NiCu2Zn (P4/mmm)
functional: PET-OMAD-S (machine-learned potential)
atomic volume: 11 Å3/atom
experimental value: volume = 12.01 Å³/atom (diffraction)

O6Pb2TaTi (Fm-3m, cubic)
functional: SevenNet-0 (machine-learned potential)
atomic volume: 13 Å3/atom

Hf2MgO5 (Cmcm, orthorhombic), P = 5 GPa
functional: MACE-MPA-0 (machine-learned potential)
atomic volume: 13 Å3/atom

AlAs3Ga2 (Imm2, orthorhombic), +0.8% strain applied along the [010] axis
functional: SevenNet-0 (machine-learned potential)
atomic volume: 24 Å3/atom

Al4BN6Y (P3m1, trigonal), P = 6 GPa
functional: PET-OMat-S (machine-learned potential)
atomic volume: 11 Å3/atom

ordered Sn0.5Si0.5O2 (P2, monoclinic)
functional: rigid-ion Morse (force field)
atomic volume: 15 Å3/atom

SiO2 (silica) (P6322, hexagonal)
functional: SCAN
atomic volume: 16 Å3/atom
experimental value: SiO2 (P3221): volume = 12.58 Å³/atom (298 K, diffraction)

Bi2SSeTe (R3m, rhombohedral)
functional: PBE+D3(BJ)
atomic volume: 29 Å3/atom